With r²SCAN, we obtain for Mg2SiO4 [P-3m1] (+2% uniaxial strain along [0001]) a volume of 10.5 Å³ per atom. In experiments on unstrained Mg2SiO4 (Pnma), the volume is 10.37 Å³/atom (298 K, diffraction).
Calculations on yttrium niobate (YNbO4) [P-4m2, no. 115] (at 10 GPa) with GGA-PBEsol yield a volume of 10.7 Å³ per atom. When YNbO4 (C2/c) at ambient pressure is measured, the volume is 12.36 Å³/atom (diffraction).
With GGA-PBE, we obtain for CGe2Si2 [R3m] (at 1 GPa) a volume of 17.1 Å³ per atom.
With GGA-PBE, we obtain for MgCdSn2O6 [R3] a volume of 12.5 Å³ per atom.
Calculations on ordered Zr0.5Hf0.5N [Pmmn, no. 59] (-1.5% strain applied along the [010] axis) with GGA-PBE yield a volume of 11.8 Å³ per atom.
Calculations on NiSi2 [Fm-3m] (-0.8% uniaxial strain along [001]) with PET-OMAD-S (machine-learned potential) yield a volume of 13.1 Å³ per atom. In the lab, unstrained NiSi2 (Fm-3m) shows a volume of 13.17 Å³/atom (diffraction).
With GGA-PBEsol, we obtain for neodymium cuprate (Nd2CuO4) [I4/mmm, no. 139] (+0.75% biaxial strain parallel to (001)) a volume of 12.8 Å³ per atom. In experiments on unstrained Nd2CuO4 (I4/mmm), the volume is 13.53 Å³/atom (diffraction).
Calculations on RhIrAl2 [Fm-3m, no. 225] with GGA-PBEsol yield a volume of 13.2 Å³ per atom.
With PET-OMAD-S (machine-learned potential), we obtain for In2GaAlS6 [P-6m2, no. 187] a volume of 20.7 Å³ per atom.
Calculations on InFeO3 [Pm-3m, no. 221] with PET-OMat-S (machine-learned potential) yield a volume of 11.6 Å³ per atom. When InFeO3 (P63/mmc) is measured, the volume is 11.67 Å³/atom (296 K, diffraction).
Calculations on KFeCl3 [Pnma, no. 62] (+0.75% biaxial strain parallel to (010)) with GGA-PBEsol yield a volume of 22.5 Å³ per atom. Experimentally, unstrained KFeCl3 (Pnma) has a volume of 23.70 Å³/atom (diffraction).
With rev-vdW-DF2, we obtain for PdReTe4 [P-3m1] (at 6 GPa) a volume of 23.2 Å³ per atom.